tetragonal lithium nitride hydride (Li4NH) (space group I4_1/a), (0 0 1) surface, thickness t = 9.8 Å by r2SCAN -> CBM depth below vacuum 1.23 eV
monoclinic AlAs2In2P (0 1 0) (space group Cm), thickness t = 8.2 Å by PBE+D3(BJ) -> CBM depth below vacuum 3.94 eV
orthorhombic copper silver sulfide (AgCuS) (space group Cmcm), (1 0 0) surface, thickness t = 7.8 Å by PBE -> CBM depth below vacuum 3.98 eV
GeTiO4 (space group P-421m), (100) surface, 6.8 Å film by r2SCAN -> CBM depth below vacuum 5.55 eV
beta-trigermanium tetranitride (0001) (space group P6_3/m), thickness t = 6.2 Å by HSE06@PBE -> CBM depth below vacuum 4.67 eV
MgZnO2 (space group R-3m), (10-10) surface, 4.4 Å film by LDA -> CBM depth below vacuum 3.66 eV
tetragonal AsCeGaNi2 (1 0 0) (space group I4mm), thickness t = 4.1 Å by r2SCAN -> CBM depth below vacuum 3.98 eV
trigonal AsGaInN (11-20) (space group P3m1), thickness t = 3.8 Å by PBE -> CBM depth below vacuum 3.63 eV
alpha-cristobalite GeO2 (space group P41212), (100) surface, 7.5 Å film by PBEsol -> CBM depth below vacuum 4.87 eV
rock-salt strontium monoxide (1 1 0), thickness t = 9.0 Å by HSE06@PBE -> CBM depth below vacuum 1.26 eV [measured: SrO (Fm-3m): electron affinity 1 eV]
low quartz (silicon(IV) oxide), (0001) surface, thickness t = 5.5 Å by HSE06 -> CBM depth below vacuum 4.33 eV [measured: SiO2 (phase not stated): electron affinity 0.9 eV]
high-temperature lanthanum orthoborate (0 1 0), thickness t = 5.1 Å by PBE -> CBM depth below vacuum 2.88 eV
Al2PSb (space group R3m), (11-20) surface, 4.1 Å film by PBE -> CBM depth below vacuum 3.66 eV
trigonal Cl2KTl (10-10) (space group P-3m1), thickness t = 7.5 Å by LDA -> CBM depth below vacuum 2.81 eV
AlGaN2, slab cut parallel to the (11-20) plane, ≈8 Å thick, Al → Sc substitution at the outermost Al sites by PBEsol -> CBM depth below vacuum 2.38 eV
orthorhombic calcium dichloride (0 0 1) (space group Pnnm), thickness t = 4.1 Å by rSCAN -> CBM depth below vacuum 2.16 eV
wurtzite mercury(II) selenide (10-10), thickness t = 3.8 Å by PBEsol -> CBM depth below vacuum 4.45 eV
thenardite (disodium sulfate) (space group Fddd), (0 1 0) surface, thickness t = 4.8 Å by LDA -> CBM depth below vacuum 2.06 eV
orthorhombic germanium(II) sulfide, freestanding sheet, 4 monolayers by rev-vdW-DF2 -> CBM depth below vacuum 3.82 eV [measured: GeS (Pnma): electron affinity 4.11 eV (photoemission ionisation energy minus band gap)]
rock-salt MgSe (space group Fm-3m), (110) surface, 9.7 Å film by PBEsol+D3 -> CBM depth below vacuum 3.97 eV
rhombohedral PbS2Sn (10-10) (space group R-3m), thickness t = 3.6 Å by PBE -> CBM depth below vacuum 3.84 eV
rhombohedral Bi2STe2 (space group R3m), freestanding sheet, layer count 1 by PBEsol (remark: doubtful) -> CBM depth below vacuum 4.18 eV
rhombohedral dibismuth tritelluride (Bi2Te3) (space group R-3m), freestanding sheet, layer count 1 by HSE06 -> CBM depth below vacuum 4.22 eV [measured: Bi2Te3 (R-3m): electron affinity 5.2 eV]
HfSnO4 (space group I41md), (110) surface, 9.6 Å film by r2SCAN -> CBM depth below vacuum 5.16 eV